{"formula": "Mg-Ir-Zn-Ga compound Mg3Ir3ZnGa2", "sg": "P-62m", "xc": "LDA", "density of states within about 0.4 eV of the Fermi energy [states/eV per atom]": 0.297}
{"formula": "AlZnNO", "sg": "Pca21", "case": "(100) surface, 5.5 Å film", "xc": "MACE-MPA-0 (machine-learned potential)", "surface energy σ [J/m2]": 1.25}
{"formula": "ordered K0.5Rb1.5NaIrBr6", "sg": "Cm", "xc": "HSE06", "remark": "doubtful: it includes the strain energy of another functional's geometry", "mixing enthalpy with respect to P-3m1 Rb2NaIrBr6 and P-3m1 K2NaIrBr6 [meV atom⁻¹]": 0.125}
{"formula": "potassium lead tin selenide (K2PbSn2Se4)", "sg": "C2/m", "case": "(010) surface, 6.2 Å film", "xc": "HISS+SOC", "ionization potential (IP) [eV]": 4.95}
{"formula": "rubidium lithium selenide (RbLiSe)", "sg": "P4/nmm", "case": "Vac(Li)^× center, 24-atom cell, from the pure elements", "xc": "PBEsol", "formation energy E_f [eV]": 2.94}
{"formula": "Ti-Zn-Bi compound TiZnBi", "case": "(001) film, about 14 Å thick ({001} on the underlying tetragonal axes), with As for the outermost Bi", "xc": "HSE06", "E_vac − E_F [eV]": 3.81}
{"formula": "Y-Cu-Ga compound Y5CuGa4", "sg": "P4/mmm", "case": "(110) surface, 7.4 Å film", "xc": "HSE06", "density of states within about 0.2 eV of the Fermi energy [states/eV per atom]": 0.697}
{"formula": "potassium lead zirconium telluride (K2PbZrTe4)", "sg": "P2/m", "xc": "HSE06", "computed maximum bandgap in the neighbourhood of the Fermi energy [eV]": 0.770, "computed electronic gap between occupied and empty levels [eV]": 0.770}
{"formula": "cesium silver tin chloride (CsAgSnCl6)", "sg": "P312", "case": "(11-20) surface, 10.2 Å film", "xc": "PBEsol", "ionization potential (IP) [eV]": 6.36}
{"formula": "BiSbSSe2", "sg": "Pm", "xc": "PET-OMat-S+D3(BJ) (machine-learned potential)", "ΔE_f [eV/atom]": -0.35}
{"formula": "Y-Ru-Pt compound Y4RuPt3", "sg": "P4/mmm", "case": "(110) surface, 7.3 Å film", "xc": "PBEsol", "surface energy σ [J/m2]": 1.38}
{"formula": "Pd-Cu-In compound Pd5CuIn4", "sg": "P4/mmm", "case": "(110) surface, 9.1 Å film", "xc": "HSE06", "remark": "doubtful: it includes the strain energy of another functional's geometry", "surface energy σ [J/m2]": 0.95}
{"formula": "Cu3O2F2", "sg": "P21/c", "case": "(010) surface, 9.0 Å film", "xc": "HSE06", "remark": "doubtful: two programs disagree under PBEsol", "magnetic moment per atom [Bohr magnetons per atom]": 0.43}
{"formula": "ordered Cd2Sn2.5Ge0.5O8", "sg": "P-1", "case": "Vac(O)^× center (site 2 of 8), 52-atom cell, from the pure elements", "xc": "r2SCAN+rVV10", "remark": "doubtful: it includes the strain energy of another functional's geometry", "formation energy E_f [eV]": 3.92}
{"formula": "LaPtBi", "sg": "P63mc", "case": "neutral Pt vacancy, 54-atom cell", "xc": "SG4", "remark": "doubtful", "density of states within about 0.4 eV of the Fermi energy [states/eV per atom]": 0.382}
{"formula": "Ba4GeP", "sg": "P4/mmm", "case": "C(P) center, 1 in 4", "xc": "PBEsol", "density of states within about 0.4 eV of the Fermi energy [states/eV per atom]": 0.577}
{"formula": "Ba-Ni-Cu compound BaNiCu2", "sg": "R3m", "case": "Vac(Cu)^× center (site 2 of 2), 32-atom cell, from the pure elements", "xc": "r2SCAN", "formation energy E_f [eV]": 0.94}
{"formula": "Au-Ag-Ga compound Au4AgGa", "sg": "P2/m", "xc": "HISS", "density of states within about 0.4 eV of the Fermi energy [states/eV per atom]": 0.232}
{"formula": "ordered Cs0.25Rb0.25K0.5CaSb", "sg": "I4mm", "xc": "HSE06", "remark": "doubtful", "effective mass of electrons [mₑ]": 0.24}
{"formula": "Al2In4As5Sb", "sg": "P3m1", "case": "In(As)^× center (site 1 of 5), 36-atom cell", "xc": "r2SCAN", "average outward breathing displacement of the defect's nearest neighbours [Å]": 0.107, "maximum change in position of a host atom [Å]": 0.228}
{"formula": "Fe-Co-Ga compound FeCo3Ga2", "sg": "P-3m1", "case": "Mn(Fe) center, 25% Mn", "xc": "HISS", "maximum local spin moment [Bohr magnetons]": 3.775}
{"formula": "boron nitride", "sg": "P-6m2", "case": "Au(B) center (site 1 of 2), 3.12% Au", "experimental value": "undoped BN (P-6m2): optical gap 6.04 eV (deep-UV cryogenic micro-photoluminescence of the exciton)", "xc": "rVV10", "remark": "doubtful: the cell isn't fully relaxed", "computed maximum bandgap in the neighbourhood of the Fermi energy [eV]": 2.467, "computed electronic gap between occupied and empty levels [eV]": 0.611}
{"formula": "L12 Pd3Ti", "xc": "revTPSS", "remark": "doubtful: the average over energy may be far from the value at the Fermi level itself, and can even change the other way", "density of states within about 0.4 eV of the Fermi energy [states/eV per atom]": 0.833}
{"formula": "PbKF2Br", "sg": "Cmcm", "case": "(110) surface, 10.8 Å film", "xc": "optB86b-vdW", "computed direct gap E_g,dir [eV]": 3.755}